crystal; symmetry; case; functional; volume [Å3/atom]; experiment
AlGaYN3; No. 1; -; GGA-PBEsol; 12.7; -
GeSi4C5; No. 156; -0.5% equibiaxial strain in (0001); GFN1-xTB (tight binding); 11.4; -
stannite-type SnCoCu2Se4; -; -1.2% equibiaxial strain in (110); GGA-PBEsol; 21.6; unstrained SnCoCu2Se4 (I-42m): volume 22.72 Å³/atom (diffraction)
ZnCr4SiC2; No. 187; -1.6% equibiaxial strain in (0001); PET-OMAD-S (machine-learned potential); 10.3; -
C; No. 227; under uniaxial strain of -1.5% in the [110] direction; GFN1-xTB (tight binding); 5.5; unstrained C (Fd-3m): volume 5.67 Å³/atom (313 K, diffraction)
Mo3TiCN3; No. 156; +0.8% equibiaxial strain in (0001); r²SCAN; 10.2; -
AlNi2W; No. 225; P = 16 GPa; GGA-PBEsol; 11.8; -
ZrTiSn2; Pmn21; -1.5% biaxial strain in the (010) plane; GGA-PBEsol; 20.8; -
SnPbGe2; Pmn21; -; GGA-PBE; 31.9; -
CuSrOS; No. 47; -; revPBE; 19.1; -
Zn2SSe; No. 187; P = 4 GPa; r²SCAN; 17.0; -
Al3Ga; No. 12; +3% equibiaxial strain in (001); GGA-PBE; 17.6; -
HfZr; P-6m2; at 4.5 GPa; GGA-PBEsol; 21.2; -
NaAgCl2; P-3m1; -0.75% biaxial strain in the (0001) plane; PET-MAD-S 1.6 (machine-learned potential); 21.6; -
YPb3; Pm-3m; at 10 GPa; PET-OMAD-S (machine-learned potential); 24.4; YPb3 (Pm-3m) at ambient pressure: volume 28.05 Å³/atom (diffraction)
RuTiSr2O6; No. 87; -3% equibiaxial strain in (110); SevenNet-0 (machine-learned potential); 12.0; -
AlGaP2; No. 156; under uniaxial strain of +0.5% in the [0001] direction; CHGNet 0.3.0+D3(BJ) (machine-learned potential); 20.2; -
BiRb3; No. 225; P = 2 GPa; GGA-PBE; 41.2; -
Sn2GeSe6; No. 162; +1.2% equibiaxial strain in (0001); r2SCAN+D3(BJ); 25.6; -
SnHfS3O; No. 8; under uniaxial strain of +1.2% in the [010] direction; GGA-PBE; 21.7; -
WSTe; R3m; at 2 GPa; PBE+D3(BJ); 19.6; -
In4Sb3As; No. 215; -; r²SCAN; 33.5; -
Ga3InMg2O8; No. 166; -; MACE-MPA-0 (machine-learned potential); 11.4; -
MgSiPAs; No. 160; +1.5% equibiaxial strain in (0001); GGA-PBEsol; 22.7; -